Measurements on HgSO4 (Pmn21) find a band gap of 4.13 eV (298 K, UV-Vis-NIR transmittance). Calculations on HgSO4 (space group Pmn21) with r2SCANh yield a computed energy gap of 2.94 eV.

Calculations on LuCd4O(BO3)3 (space group Cm) (on the r2SCAN structure) with G0W0@r2SCAN, plus r2SCAN's shift by spin-orbit coupling yield a computed energy gap of 4.27 eV.

Experimentally, CoP2 (P21/c) has a band gap of 0.34 eV (powder, temperature dependence of resistivity). With mTASK, we obtain for cobalt diphosphide (space group P2₁/c) (geometry optimized with r2SCAN) a computed energy gap of 0.63 eV.

With B3LYP, we obtain for Zn₄Si₂O₇(OH)₂·H₂O (space group Imm2) a computed energy gap of 5.37 eV.

Calculations on hafnium germanate (space group I4₁/a) with vdW-DF2 yield a computed energy gap of 3.53 eV.

With B3LYP, we obtain for CsSbSe2 (space group P21/c) a computed energy gap of 2.27 eV.

Experiment gives MgTe (P63mc) a band gap of 3.49 eV (β, wurtzite, direct). Calculations on wurtzite MgTe (space group P63mc) with PBE0 yield a computed energy gap of 3.95 eV.

In the lab, Rh2O3 (R-3c) shows a band gap of 1.4 eV (I). Calculations on Rh2O3 (space group R-3c) with HSE06 hybrid DFT yield a computed energy gap of 2.55 eV.

In experiments on In2Te3 (F-43m), the band gap is 1.0 eV (298 K). With r2SCANh, we obtain for In2Te3 (space group Imm2) (on the r2SCAN+rVV10 structure) a computed energy gap of 1.05 eV.

As measured, Ag2WO4 (Pnn2) has an optical gap of 3.22 eV (at an unstated temperature, on a commercial sample). With HSE06, corrected for spin-orbit coupling, we obtain for silver(I) tungstate (space group Pnn2) a computed energy gap of 3.32 eV.

With LAK, we obtain for calcite-type FeBO3 (space group R-3c) a computed energy gap of 2.12 eV.

Calculations on AgVO₂(IO₃)₂ (space group Pccn) (geometry optimized with r2SCAN) with r2SCAN0 yield a computed energy gap of 3.63 eV.

With HSE06 hybrid DFT, we obtain for Bi2I4O13 (space group P212121) (on the r2SCAN structure) a computed energy gap of 4.43 eV.

As measured, ZnIn2Te4 (I-4) has a band gap of 1.4 eV (roughly, a direct gap, at an unstated temperature, by optical absorption). Calculations on ZnIn2Te4 (space group I-4) (on the r2SCAN+rVV10 structure) with HSE06 with spin-orbit coupling yield a computed energy gap of 1.42 eV.

In the lab, PbBr2 (Pnma) shows a band gap of 4.1 eV (8 K, two-photon excitation spectroscopy). Calculations on orthorhombic lead(II) bromide with HSE06+D3 yield a computed energy gap of 4.08 eV.

Calculations on monoclinic cupric fluoride (space group P2₁/c) with DFT (PBEsol) yield a computed energy gap of 0.49 eV.

Measurements on Ag3CuS2 (I41/amd) find an optical gap of 1.05 eV (jalpaite, I41/amd, optical reflectance). Calculations on Ag₃CuS₂ (space group I4₁/amd) with B3LYP yield a computed energy gap of 1.37 eV.

In experiments on Rb4Ge(P2Se6)2 (orthorhombic), the band gap is 2.0 eV. Calculations on Rb4Ge(P2Se6)2 (space group Pca21) with BEEF-vdW yield a computed energy gap of 1.37 eV.

In experiments on TlHgCl3 (Pnma), the band gap is 2.74 eV (single crystal, 292 K, optical absorption edge). With HSE06, corrected for spin-orbit coupling, we obtain for TlHgCl₃ (space group Pnma) a computed energy gap of 4.04 eV.

Calculations on Pb7O4(BO3)Br3 (space group C2/c) with revTPSS yield a computed energy gap of 1.82 eV.

In the lab, CsSnCl3 (Pm-3m) shows an optical gap of 2.83 eV (at room temperature, by diffuse reflectance, on a powder). With QSGW with the vertex, we obtain for cubic cesium tin trichloride (space group Pm3̄m) (based on the r²SCAN-rVV10 crystal structure) a computed energy gap of 2.27 eV.

When Bi2Mo2O9 (P21/c) is measured, the optical gap is 2.7 eV (direct transition assumed, diffuse reflectance Tauc plot). With HSE06+D3, we obtain for Bi2Mo2O9 (space group P21/c) (remark: D3 may have made this false) a computed energy gap of 3.76 eV.

As measured, NaGe3P3 (Pmc21) has an optical gap of 2.06 eV (at an unstated temperature, by diffuse reflectance). With HSE06 hybrid DFT, we obtain for NaGe3P3 (space group Pmc21) (on the r2SCAN structure) a computed energy gap of 1.80 eV.

Measurements on La3CuGeSe7 (P63) find a band gap of 2.0 eV (hexagonal, approximate value). Calculations on La₃CuGeSe₇ (space group P6₃) with PBE0 yield a computed energy gap of 2.90 eV.